{"formula": "Ti5VAg8 intermetallic", "sg": "Cmmm", "case": "(001)-plane biaxial strain: -1.2%", "xc": "SevenNet-0 (machine-learned potential)", "remark": "not the ground state", "V/N [Å³ per atom]": 17.3}
{"formula": "LiScPdNi intermetallic", "sg": "F-43m", "xc": "PET-OMat-S (machine-learned potential)", "V/N [Å³ per atom]": 15.0}
{"formula": "Ga2Al2BSb5", "sg": "R3m", "xc": "DFT-r2SCAN", "V/N [Å³ per atom]": 27.1}
{"formula": "stannite Cu2ZnGeSe4", "sg": "I-42m", "case": "+2% biaxial strain in the (100) plane", "xc": "DFT-r2SCAN", "V/N [Å³ per atom]": 22.1, "experiment": "unstrained Cu2ZnGeSe4 (I-42m): volume 21.73 Å³/atom (diffraction)"}